Formula & Symmetry & expt. & Functional & Remark & Result \\
\hline
orthorhombic La2PtSi3 & No. 69 & - & the RPA on formation and cohesion (on PBEsol's orbitals) & - & energy of formation from the elements within the RPA -1.01 eV per atom \\
tetragonal Mg3Ru4Sb3 & No. 139 & - & the RPA on formation and cohesion (on PBEsol's orbitals) & - & energy of formation from the elements within the RPA -0.30 eV per atom; atomisation energy per atom within the random phase approximation (RPA) 4.12 eV per atom \\
rock-salt NaH & - & formation enthalpy -13.7 kcal/mol (rock-salt, 298 K), cohesive energy 91.8 kcal/mol (298 K) & the RPA on formation and cohesion (on PBE's orbitals) & - & energy of formation from the elements within the RPA -0.30 eV per atom; atomisation energy per atom within the random phase approximation (RPA) 1.98 eV per atom \\
monoclinic Li9Pd2 & No. 12 & - & the RPA on formation and cohesion (on PBEsol's orbitals) & - & energy of formation from the elements within the RPA -0.19 eV per atom; atomisation energy per atom within the random phase approximation (RPA) 2.03 eV per atom \\
rhombohedral ScTiN2 & No. 166 & - & the RPA on formation and cohesion (on PBE's orbitals) & - & energy of formation from the elements within the RPA -1.90 eV per atom; atomisation energy per atom within the random phase approximation (RPA) 6.32 eV per atom \\
ScNiAs & P63/mmc & - & the RPA on formation and cohesion (on PBEsol's orbitals) & from grey As & energy of formation from the elements within the RPA -1.01 eV per atom \\
cubic AlSb & - & formation enthalpy -50.4 kJ/mol, cohesive energy 165 kcal/mol (zincblende) & the RPA on formation and cohesion (on PBE's orbitals) & - & energy of formation from the elements within the RPA -0.29 eV per atom; atomisation energy per atom within the random phase approximation (RPA) 3.30 eV per atom \\
cubic Cs2PoBr6 & No. 225 & - & the RPA on formation and cohesion (on PBEsol's orbitals) & - & energy of formation from the elements within the RPA -1.31 eV per atom; atomisation energy per atom within the random phase approximation (RPA) 2.37 eV per atom \\
PdH & Fm-3m & cohesive energy 3.29 eV per atom & the RPA on formation and cohesion (on PBE's orbitals) & - & energy of formation from the elements within the RPA 0.00 eV per atom; atomisation energy per atom within the random phase approximation (RPA) 2.94 eV per atom \\
YAP (YAlO3) & - & formation enthalpy -1813.4 kJ/mol (perovskite, 298 K) & the RPA on formation and cohesion (on PBEsol's orbitals) & - & energy of formation from the elements within the RPA -3.65 eV per atom; atomisation energy per atom within the random phase approximation (RPA) 6.54 eV per atom \\
AuCu3-type ScIn3 & No. 221 & - & the RPA on formation and cohesion (on PBEsol's orbitals) & from fcc In & energy of formation from the elements within the RPA -0.34 eV per atom \\
CaRh3B2 & P6/mmm & - & the RPA on formation and cohesion (on PBEsol's orbitals) & - & energy of formation from the elements within the RPA -0.61 eV per atom; atomisation energy per atom within the random phase approximation (RPA) 5.40 eV per atom \\
tetragonal BaAl2Te4 & No. 125 & - & the RPA on formation and cohesion (on PBEsol's orbitals) & - & energy of formation from the elements within the RPA -1.10 eV per atom; atomisation energy per atom within the random phase approximation (RPA) 3.49 eV per atom \\
Ag3NbS4 & P-43m & - & the RPA on formation and cohesion (on PBEsol's orbitals) & - & energy of formation from the elements within the RPA -0.46 eV per atom \\
tetragonal Ti4N5 & No. 87 & - & the RPA on formation and cohesion (on PBE's orbitals) & - & energy of formation from the elements within the RPA -1.49 eV per atom; atomisation energy per atom within the random phase approximation (RPA) 6.13 eV per atom \\
monoclinic YNi2B2 & No. 15 & - & the RPA on formation and cohesion (on PBEsol's orbitals) & - & energy of formation from the elements within the RPA -0.54 eV per atom \\
cubic VTc2Si & No. 225 & - & the RPA on formation and cohesion (on PBEsol's orbitals) & - & energy of formation from the elements within the RPA -0.51 eV per atom; atomisation energy per atom within the random phase approximation (RPA) 6.28 eV per atom \\
B2 NiGa & No. 221 & formation enthalpy -89.7 kJ/mol, or -0.465 eV per atom (give or take 0.02, by high-temperature direct synthesis calorimetry) & the RPA on formation and cohesion (on PBEsol's orbitals) & - & energy of formation from the elements within the RPA -0.37 eV per atom \\
Cu2TiAl & Fm-3m & - & the RPA on formation and cohesion (on PBEsol's orbitals) & from hcp Ti & energy of formation from the elements within the RPA -0.32 eV per atom \\
trigonal Be4AlC2N & No. 156 & - & the RPA on formation and cohesion (on PBEsol's orbitals) & - & energy of formation from the elements within the RPA -0.58 eV per atom; atomisation energy per atom within the random phase approximation (RPA) 4.92 eV per atom \\
TiP-type ZrAs & - & - & the RPA on formation and cohesion (on PBEsol's orbitals) & from hcp Zr and grey As & energy of formation from the elements within the RPA -1.26 eV per atom \\
triclinic LaAs2 & No. 2 & - & the RPA on formation and cohesion (on PBEsol's orbitals) & from grey As & energy of formation from the elements within the RPA -1.10 eV per atom \\
hexagonal YRh2Al3 & No. 191 & - & the RPA on formation and cohesion (on PBEsol's orbitals) & - & energy of formation from the elements within the RPA -0.90 eV per atom; atomisation energy per atom within the random phase approximation (RPA) 4.98 eV per atom \\
LaPd2As2 & I4/mmm & - & the RPA on formation and cohesion (on PBEsol's orbitals) & from grey As & energy of formation from the elements within the RPA -0.95 eV per atom \\